Pt | r²SCAN | bulk modulus B: 274 GPa [lab value: bulk modulus 273 GPa (300 K, isothermal, Vinet equation-of-state fit to shock and static data)]
ordered Ta₀.₅Nb₀.₅Mo₂ (space group #216) | LDA | near-Fermi-level density of states (DOS, window half-width ≈ 0.2 eV): 1.169 states/eV per atom
Cd₂Li₄CS₂ (space group #123) | PET-MAD-S 1.6 (machine-learned potential) | enthalpy of formation: -0.36 eV per atom
Ge4SSe3 (space group Cm) | PBE | CBM effective mass: 0.24 m0
β-AlLi (space group #227), (111) plane strained biaxially by -2% | PBE (remark: without LO-TO splitting) | ω_max(Γ): 408 1/cm
Mn-Ag-Ga-Pb compound Mn₂Ag₄GaPb (space group #166) | PBE | net magnetic moment μ: 1.05 μB/atom
gold silver antimonide (AuAgSb₃) (space group #5) | MACE-MPA-0 (machine-learned potential) | volume: 25.6 Å³/atom
SnO2 (space group P6222) | PBE | volume: 23.2 Å³/atom [lab value: SnO2 (P42/mnm): volume 11.91 Å³/atom (diffraction)]
ordered W₀.₈Mo₀.₂ (space group #166) | PBEsol | volume: 15.6 Å³/atom
defect chalcopyrite Al₂HgSe₄, (110) plane strained biaxially by -1.5% | HSE06@PBE | computed direct gap Eg,dir: 2.337 eV
HgSnNAs (space group P3m1) | PBE | wavenumber of the lowest-lying optical phonon at the Brillouin zone centre (negative if imaginary): 35.98 1/cm
ordered MgS₀.₅Se₀.₅ (space group #31) | PBE | crystal density: 2.663 g/cm^3 | avg. NN distance rNN: 2.496 Å | lattice constant a: 4.129 Å | b lattice parameter: 8.278 Å | c lattice constant: 5.826 Å | average Mg-site bond length (4 nearest neighbors): 2.530 Å
ordered Mg₀.₄Zn₀.₆Te (space group #160) | MACE-MPA-0 (machine-learned potential) | volume: 31.7 Å³/atom
ReW₃S₄Se₄ (space group #156), 4 GPa | GFN1-xTB (tight binding) | near-Fermi-level density of states (DOS, window half-width ≈ 0.4 eV): 0.264 states/eV per atom
CrAsS₄, isolated sheet, biaxial in-plane strain ε = +2.25% | MACE-MPA-0 (machine-learned potential) (remark: not the ground state) | total energy per atom referenced to zero strain: 7.234 meV atom⁻¹ | average in-plane stress (tensile positive): 1.413 N/m
WMo3Te8 (space group Pmm2), +0.5% uniaxial strain along [100] | HSE06@PBE | computed direct gap Eg,dir: 1.254 eV
Ga₆PAs₂Sb₃ (space group #6), +0.75% uniaxial strain parallel to [001] | PBE | lattice constant a: 5.901 Å | b lattice parameter: 4.204 Å | c lattice constant: 12.74 Å | crystal density: 5.069 g/cm^3 | avg. NN distance rNN: 2.516 Å | shortest As–neighbor distance in the first coordination shell: 2.482 Å
scandium indium gallium nitride (Sc₂InGaN₄) (space group #47) | r²SCAN | computed bandgap: 0.78 eV
MgSnSeTe (space group #156) | GW (G₀W₀@PBE) | computed direct gap Eg,dir: 0.608 eV
NiSi2 (space group Fm-3m), -3% uniaxial strain along [001] | revPBE | volume: 13.7 Å³/atom [lab value: unstrained NiSi2 (Fm-3m): volume 13.17 Å³/atom (diffraction)]
ordered Na₀.₂₅Li₁.₇₅O (space group #215) | MACE-MPA-0 (machine-learned potential) | enthalpy of formation: -1.78 eV per atom
strontium aluminum tin oxide (SrAl₂SnO₆) (space group #164) | PBE | crystal density: 4.754 g/cm^3 | avg. NN distance rNN: 1.940 Å | lattice constant a: 3.529 Å | c lattice constant: 11.54 Å | average Sn-site bond length (8 nearest neighbors): 2.213 Å
CsW2C6 (space group Fd-3m) | PBEsol (remark: doubtful: the average over energy may be far from the value at the Fermi level itself, and can even change the other way) | near-Fermi-level density of states (DOS, window half-width ≈ 0.4 eV): 0.265 states/eV per atom
zirconium carbide (ZrC) (space group #186), (0001) plane strained biaxially by -3% | PBEsol | CBM effective mass: 0.35 m0